Simulation summary

crystal	symmetry	theory	mean atomic volume [Å³/atom]	experimental value
TlGdTi2O6	Pmc21	DFT (r2SCAN)	12	-
Mg₃Zr₄N₇	C2/m	r2SCAN+rVV10	11	-
B₃O₂F₅	Cc	DFT (r2SCAN)	11	-
matlockite-type lead fluorobromide	-	DFT (r2SCAN)	23	volume 22.10 Å³/atom (diffraction)
Be₂AlVO₆	P1̄	DFT (r2SCAN)	8	-
Li₂AlNb₂VO₁₀	I4/m	DFT (r2SCAN)	12	-
digallium pentatelluride	Cmc2₁	r2SCAN+rVV10	32	-
Mg₂NTe	P6₃/mmc	DFT (r2SCAN)	17	-